First-principles data

| Crystal | Symmetry | System | Functional | Volume [Å³/atom] | experiment |
|---|---|---|---|---|---|
| Nb2AlC | R-3m | - | DFT-r2SCAN | 14.8 | - |
| Nb₃Mo₂Ru | P4/mmm | - | DFT-PBEsol | 16.0 | - |
| RuAl₇ | P2/m | - | SCAN | 15.1 | - |
| B8 AlAs | - | - | DFT-PBEsol | 18.1 | AlAs (F-43m): volume = 22.67 Å³/atom (diffraction) |
| A15 V₃Sn | Pm3̄n | - | PET-OMat-S (machine-learned potential) | 15.3 | volume = 15.23 Å³/atom (diffraction) |
| Li₂TlAlSe₄ | I4̄ | -3% equibiaxial strain in (001) | DFT-r2SCAN | 24.6 | - |
| ZrSe | P4/nmm | - | optB88-vdW | 21.4 | - |
| SnGe₅ | P3m1 | at a pressure of 1.5 GPa | DFT (LDA) | 23.2 | - |